{"formula": "Ca3SnSe4", "sg": "P4/mmm", "xc": "r²SCAN", "heat of formation [eV per atom]": -1.83}
{"formula": "O-phase Ti2NbAl", "xc": "r²SCAN", "heat of formation [eV per atom]": -0.30}
{"formula": "BaCu2SiS4", "sg": "I-42m", "xc": "r2SCAN+rVV10", "heat of formation [eV per atom]": -1.05}
{"formula": "ScAl2Ge2", "sg": "P-3m1", "xc": "r²SCAN", "heat of formation [eV per atom]": -0.38}
{"formula": "Rb2TeS4", "sg": "P21/c", "xc": "r2SCANh", "heat of formation [eV per atom]": -0.70}
{"formula": "CsCrO3F", "sg": "Cc", "xc": "r²SCAN", "heat of formation [eV per atom]": -2.21}
{"formula": "ordered CdTe0.8S0.2", "sg": "I-4", "xc": "r²SCAN", "heat of formation [eV per atom]": -0.60}
{"formula": "rhombohedral YOF", "xc": "r²SCAN", "heat of formation [eV per atom]": -4.21, "expt.": "formation enthalpy -1235 kJ/mol, or -4.266 eV/atom (powder, 298 K, oxide melt drop solution calorimetry)"}
{"formula": "K2Cu5Te5", "sg": "Cmcm", "xc": "r2SCAN+rVV10", "heat of formation [eV per atom]": -0.42}
{"formula": "Sc2TiN3", "sg": "Immm", "xc": "r²SCAN", "heat of formation [eV per atom]": -2.10}
{"formula": "Cu2ZnGeTe4", "sg": "I-4", "xc": "r²SCAN", "heat of formation [eV per atom]": -0.23}
{"formula": "La2SBr2", "sg": "R-3m", "xc": "rev-vdW-DF2", "heat of formation [eV per atom]": -2.06}
{"formula": "Cr2GeO6", "sg": "P42/mnm", "xc": "r2SCAN+U", "heat of formation [eV per atom]": -1.99}
{"formula": "In4Se3", "sg": "Pnnm", "xc": "r2SCAN+rVV10", "heat of formation [eV per atom]": -0.55}
{"formula": "AuHg", "sg": "P63/mmc", "xc": "r²SCAN", "heat of formation [eV per atom]": -0.03}
{"formula": "LiCuO", "sg": "I4/mmm", "xc": "r²SCAN", "heat of formation [eV per atom]": -1.30, "expt.": "formation enthalpy -391.9 kJ/mol (powder, 298 K, oxide melt drop solution calorimetry)"}